Computed values

PBEsol run on AlCu4Mg3 [P4/mmm, no. 123], in the Mg3Rh4Al lattice finished: bulk resistivity at room temperature = 5.7 uOhm cm
PBEsol run on La3S2Te [P-3m1, no. 164] finished: bulk resistivity at room temperature = 29.6 uOhm cm
PBEsol run on NbSn2 [I4/mmm, no. 139] finished: bulk resistivity at room temperature = 14.2 uOhm cm
PBEsol run on GaSb3Ti2 [P-4m2, no. 115] finished: bulk resistivity at room temperature = 29.2 uOhm cm
PBEsol run on In2AlAs3 [P-3m1] finished: bulk resistivity at room temperature = 39.9 uOhm cm
PBEsol run on RhNiSi4 [R-3m] finished: bulk resistivity at room temperature = 13.8 uOhm cm
r2SCAN run on OSc3 [P6322, no. 182] finished: bulk resistivity at room temperature = 105.7 uOhm cm
PBEsol run on fluorite-type LuH2 [Fm-3m], +4.5% shear strain between [001] and [110] finished: bulk resistivity at room temperature = 11.8 uOhm cm [lab value: unstrained LuH2 (cubic fluorite, Fm-3m): resistivity = 9.3 μΩ cm (295 K, four-probe resistivity)]